Computed values

Within PET-OMat-S (machine-learned potential), rock-salt germanium selenide (Fm3̄m) (under 4 GPa pressure) is found to have a volume of 21.4 Å³/atom. Measurements on GeSe (Pnma) at ambient pressure find a volume of 22.57 Å³/atom (diffraction).
Within PET-OMat-S (machine-learned potential), palladium nickel germanide (Pd₅NiGe₃) (Amm2) is found to have a volume of 14.9 Å³/atom.